Computed values

tetragonal LaCuOSe [P4/nmm] was studied in MACE-MPA-0+D3(BJ) (machine-learned potential), where its atomic volume equals 18 Å3/atom. In experiments on it, the volume is 18.19 Å³/atom (diffraction).
Within PBE, hexagonal Li3Bi [P63/mmc] (-2.4% [0001] uniaxial strain, lateral dimensions fixed) is found to have a computed band gap of 0.4 eV. Experiment gives unstrained Li3Bi (Fm-3m) a band gap of 0.7 eV (thermal gap).